Simulation summary

According to r2SCAN, an oxygen-on-nitrogen substitution (O_N) (site 3 of 5) in Zr3Hf3CN5 [#25] (1 of 10 replaced) has an a of 3.238 Å, a b lattice parameter of 4.571 Å, a c-axis lattice parameter of 9.725 Å, a mean dopant–neighbour distance over the 6 closest atoms of 2.365 Å and a relative change in mean atomic volume of 0.094 %.

At the r2SCAN level, a chlorine-on-selenium substitution (Cl_Se) (next to 3 Cu and 1 Ge) in copper germanium selenide [#36] (1 of 18 replaced) shows an a of 11.82 Å, a b lattice parameter of 6.766 Å, a c-axis lattice parameter of 6.506 Å, a mean dopant–neighbour distance over the 4 closest atoms of 2.512 Å and a relative change in mean atomic volume of 0.497 %.

According to r2SCAN, an arsenic-on-sulfur substitution (As_S) (next to 3 Cd and 1 Mg) in magnesium cadmium mercury sulfide Mg2Cd3HgS6 [#8] (1 of 18 replaced) has an a of 15.28 Å, a b lattice parameter of 4.134 Å, a c-axis lattice parameter of 9.777 Å, a mean dopant–neighbour distance over the 4 closest atoms of 2.598 Å and a relative change in mean atomic volume of 0.704 %.

According to HSE06, the yttrium silver sulfide YAgS2 [#12] has an a of 14.97 Å, a b lattice parameter of 4.029 Å, a c-axis lattice parameter of 6.977 Å, a density of 4.598 g/cm^3, a mean distance to the closest neighbouring atom of 2.577 Å and a conventional-cell β of 116.5 deg.

At the r2SCAN level, a carbon-on-germanium substitution (C_Ge) (site 4 of 8) in ordered Sn0.1Ge0.8Si0.1 [#160] (1 of 24 replaced) shows an a of 4.008 Å, a c-axis lattice parameter of 49.18 Å, a mean dopant–neighbour distance over the 4 closest atoms of 2.080 Å and a relative change in mean atomic volume of -3.778 %.

According to r2SCAN+rVV10, a tungsten-on-hafnium substitution (W_Hf) in CdI2-type hafnium ditelluride (1 of 9 replaced) has an a of 3.910 Å, a c-axis lattice parameter of 6.808 Å, a mean dopant–neighbour distance over the 6 closest atoms of 2.796 Å and a relative change in mean atomic volume of -2.557 %.

At the PBEsol level, a nitrogen-on-oxygen substitution (N_O) (next to 4 Gd) in gadolinium molybdenum oxide Gd6MoO12 [#148] (4.17% N doping) (remark: doubtful) shows an a of 9.803 Å, a c-axis lattice parameter of 9.415 Å, a mean dopant–neighbour distance over the 4 closest atoms of 2.273 Å and a relative change in mean atomic volume of -0.020 %.

According to r2SCAN, a cobalt-on-iron substitution (Co_Fe) in iron aluminum silicide Fe2AlSi [#123] (1 of 16 replaced) has an a of 2.777 Å, a c-axis lattice parameter of 5.579 Å, a mean dopant–neighbour distance over the 14 closest atoms of 2.572 Å and a relative change in mean atomic volume of -0.102 %.

At the r2SCAN level, an indium-on-silicon substitution (In_Si) in ordered Si0.5Ge0.25Sn0.25 [#42] (1 of 16 replaced) shows an a of 4.094 Å, a b lattice parameter of 9.714 Å, a c-axis lattice parameter of 10.33 Å, a mean dopant–neighbour distance over the 4 closest atoms of 2.646 Å and a relative change in mean atomic volume of 0.950 %.

At the r2SCAN+D3(BJ) level, a germanium-on-arsenic substitution (Ge_As) (3-fold site) in tetraarsenic triselenide [#166] (1 of 16 replaced) shows an a of 3.754 Å, a c-axis lattice parameter of 39.14 Å, a mean dopant–neighbour distance over the 3 closest atoms of 2.520 Å and a relative change in mean atomic volume of -0.362 %.

At the PBEsol level, Ni substituting for Cu in UCuPO [P4/nmm] (1 in 8) shows an a of 3.698 Å, a c-axis lattice parameter of 8.098 Å, a mean dopant–neighbour distance over the 8 closest atoms of 2.454 Å and a relative change in mean atomic volume of -0.671 %.

According to r2SCAN, laurionite-type BaHOI has an a of 8.046 Å, a b lattice parameter of 4.510 Å and a c-axis lattice parameter of 11.22 Å.

According to r2SCAN, P substituting for O (site 1 of 3) in Ag2BiO3 [Pnn2] (1 in 12) has an a of 6.301 Å, a b lattice parameter of 6.312 Å, a c-axis lattice parameter of 9.744 Å, a mean dopant–neighbour distance over the 3 closest atoms of 2.532 Å and a relative change in mean atomic volume of 5.609 %.

At the PBEsol level, the sodium iron oxide Na4FeO3 [#9] shows an a of 10.85 Å, a b lattice parameter of 5.748 Å and a c-axis lattice parameter of 8.261 Å. In experiments on Na4FeO3 (Cc), a = 10.967, b = 5.82, c = 8.224 Å (diffraction, on the paper's own axes).

At the r2SCAN level, In6P3AsSb2 [Pm] shows an a of 7.547 Å, a b lattice parameter of 4.349 Å and a c-axis lattice parameter of 10.65 Å.

At the r2SCAN level, Mg3RhAg2 [P-3m1] shows an a of 4.547 Å and a c-axis lattice parameter of 11.21 Å.